| Crystal | Space group | System | Functional | Result | measured |
|---|---|---|---|---|---|
| geikielite (MgTiO3) | R-3 | on the lattice of MgGeO3 | PBEsol | bulk modulus 207 GPa | MgTiO3 (R-3): bulk modulus 161 GPa (single crystal, high-pressure single-crystal X-ray diffraction) |
| PdNiZn2 | Pmmm | - | PET-OMat-S (machine-learned potential) | lowest optical phonon frequency at Γ (imaginary shown as negative) 128.2 cm^-1 | - |